Calculated properties

According to HSE06, Ir1 Lu1 S1 (F-43m) has a calculated bandgap of 0.00 eV. Experimentally, Eu1 K1 S2 (R-3m) has a volume of 26.45 Å³/atom (302 K, diffraction). At the PBE level, Eu1 K1 S2 (R-3m) shows a V/N of 27.7 Å^3/atom. According to PBEsol+DMFT at 600 K with a fixed double counting, paramagnetic, Al1 Mn2 Ni1 (Pmma) (double counting: fixed, kelvin: 600) has a DMFT gap in the paramagnetic phase of 0.0 eV, a maximum single-axis long-lived local moment of the paramagnetic phase from DMFT of 3.2 μB and a largest unscreened (instantaneous) local moment along one axis within DMFT of 3.47 μB. At the r²SCAN+rVV10 level, Cu3 S2 Tl1 (C2/m) shows a V/N of 17.5 Å^3/atom. At the r2SCAN level, Li2CrH4 (Imma) shows a largest atomic magnetic moment of 2.26 μB, a saturation magnetization of 0.62 T, an absolute spin polarisation at the Fermi level of 46 % and an energy gain of the FM state over the most stable alternative spin configuration of 7 meV per magnetic atom. At the PBE, from the elastic constants level, F1 N1 Re1 (I4/m) shows a polycrystalline longitudinal sound velocity of 3.92 km/s, a transverse elastic wave velocity vt of the polycrystalline material of 1.95 km/s and an elastic Debye temperature of 262 K. According to r2SCAN, B4 Ca1 Re1 (Cmmm) has a V/N of 10.3 Å^3/atom. At the r2SCAN level, Co1 S1 Sc1 (Pnma) shows a crystal density of 5.77 g/cm3, an energy relative to the most stable decomposition products of 394 meV per atom, a cohesion energy of 4.92 eV/atom and an electronic density of states at the Fermi level N(EF) of 0.05 per eV per atom. At the PBE level, strontium orthosilicate (C2/m) shows a net magnetic moment μ of 0.00 Bohr magnetons per atom. According to r2SCAN, F6 Os1 Tl2 (C2/m) has a crystal density of 7.99 g/cm3, an energy relative to the most stable decomposition products of 5 meV per atom and a cohesion energy of 3.94 eV/atom. At the r2SCAN level, Fe4 K3 S8 (C2) shows a formation energy of -0.88 eV/atom. According to r²SCANh, H2 K3 P1 Zn1 (Imm2) has a formation energy of -0.30 eV/atom. According to PBE, Mg3 Tm1 (Pm-3m) (remark: 4f moments left out) has a net magnetic moment μ of 0.00 Bohr magnetons per atom. According to r2SCAN, B2 Be1 Ge1 O6 (R-3) has a V/N of 7.7 Å^3/atom. At the r²SCAN+rVV10 level, As2 Mn1 Sr2 (Ibam) shows a largest atomic magnetic moment of 3.97 μB, a saturation magnetization of 0.00 T and an energy gain of the FM state over the most stable alternative spin configuration of -225 meV per magnetic atom. According to r2SCAN, O6 Ta3 Tm1 (R32) has a crystal density of 10.76 g/cm3 and an energy relative to the most stable decomposition products of 51 meV per atom. At the r²SCAN+U+rVV10 level, NbVBr6 (C2) (remark: the magnetic order is undecided) shows a largest atomic magnetic moment of 2.48 μB, a saturation magnetization of 0.00 T and an energy gain of the FM state over the most stable alternative spin configuration of -1 meV per magnetic atom. According to r2SCAN, full-Heusler Ba2HgSn has a formation energy of -0.75 eV/atom. In experiments on Co2ZrSn (Fm-3m), the density is 8.99 g/cm³ (AlCu2Mn type, X-ray density). At the r2SCAN level, Heusler Co2ZrSn shows a crystal density of 8.87 g/cm3, an energy relative to the most stable decomposition products of -40 meV per atom, a cohesion energy of 5.00 eV/atom and an electronic density of states at the Fermi level N(EF) of 0.19 per eV per atom. At the r2SCAN level, As1 Mn1 Ni1 (Pnma) shows a largest atomic magnetic moment of 3.92 μB, a saturation magnetization of 1.12 T, an absolute spin polarisation at the Fermi level of 78 % and an energy gain of the FM state over the most stable alternative spin configuration of 17 meV per magnetic atom. At the r2SCAN level, In1 Zr2 (P63/mmc) shows a net magnetic moment μ of 0.00 Bohr magnetons per atom. According to r2SCAN, Co1 Te2 Y6 (Amm2) (nonmagnetic calculation) has a bulk modulus B of 60 GPa. According to PBE, Cu1 K1 Mn2 S3 (Fmmm) has a formation energy of -0.76 eV/atom. At the r2SCAN level, Cl6 Rb1 V1 (F-43m) shows a formation energy of -1.48 eV/atom. At the r2SCAN level, Ac2Fe2O3Se2 (I4/mmm) shows a net magnetic moment μ of 0.00 Bohr magnetons per atom. At the PBE level, B3 Ta1 Ti1 (Cmcm) shows a formation energy of -0.95 eV/atom. According to PBE, B6 Sn1 (Pm-3m) (nonmagnetic calculation) has a V/N of 10.6 Å^3/atom. At the HSE06 level, K1 N1 Zn1 (P4/nmm) shows a calculated bandgap of 1.43 eV. According to PBEsol+DMFT at 600 K, CoSbO4 (I41md) (double counting: following, kelvin: 600) has a magnetic-ion share of the DMFT DOS at the gap edge where that share is smaller (0 if gapless or if a wide band sets the gap) of 0.0 % and a DMFT lasting moment m averaged over the Co sites of 3.7 μB. According to r2SCAN, olivine-type Mg2SiS4 (Pnma) has a formation energy of -1.33 eV/atom. According to r²SCAN+rVV10, Ag2 Br3 Cs1 (Cmcm) has a formation energy of -0.96 eV/atom. At the r²SCAN+rVV10 level, Br7 K1 Ni3 (R3) shows a crystal density of 4.72 g/cm3.